DFT results

With r2SCAN, we obtain for AcTaO4 (actinium tantalum oxide) (Cmc2_1) a formation enthalpy of -3.53 eV per atom.
Calculations on the Ta-Ru-Os compound Ta2RuOs (I4/mmm) with PBE yield a formation enthalpy of -0.29 eV per atom.
Calculations on MnCuGe (Cmcm) with r2SCAN yield a formation enthalpy of -0.06 eV per atom.
With r2SCAN, we obtain for Ta3ReNi2Si3 (tantalum rhenium nickel silicide) (Amm2) a formation enthalpy of -0.57 eV per atom.
Calculations on AgBi3O4Br2 (Amm2) with r2SCANh yield a formation enthalpy of -1.11 eV per atom.
With r2SCAN+rVV10, we obtain for KBeP (potassium beryllium phosphide) (P6_3/mmc) a formation enthalpy of -0.57 eV per atom.
With r2SCAN+rVV10, we obtain for scandium thiophosphate (P-1) a formation enthalpy of -1.09 eV per atom.
With PBE, we obtain for beryllium monoxide (P6_3/mmc) a formation enthalpy of -2.63 eV per atom. In experiments on BeO (bromellite, P63mc), the formation enthalpy is -145.7 kcal/mol.
Calculations on the Dy-Rh-Ir-Pb compound DyRh3IrPb (R3m) with r2SCAN yield a formation enthalpy of -0.40 eV per atom.
With r2SCAN+U, we obtain for manganese fluorotitanate (Fm-3m) a formation enthalpy of -3.41 eV per atom.
Calculations on CaIr3B2 (calcium iridium boride) (P6/mmm) with r2SCAN yield a formation enthalpy of -0.65 eV per atom.
With PBE, we obtain for scandium monoantimonide (P6_3/mmc) (nonmagnetic calculation) a formation enthalpy of -0.95 eV per atom. In experiments on ScSb (Fm-3m), the formation enthalpy is -224 kJ/mol (298 K, direct synthesis calorimetry).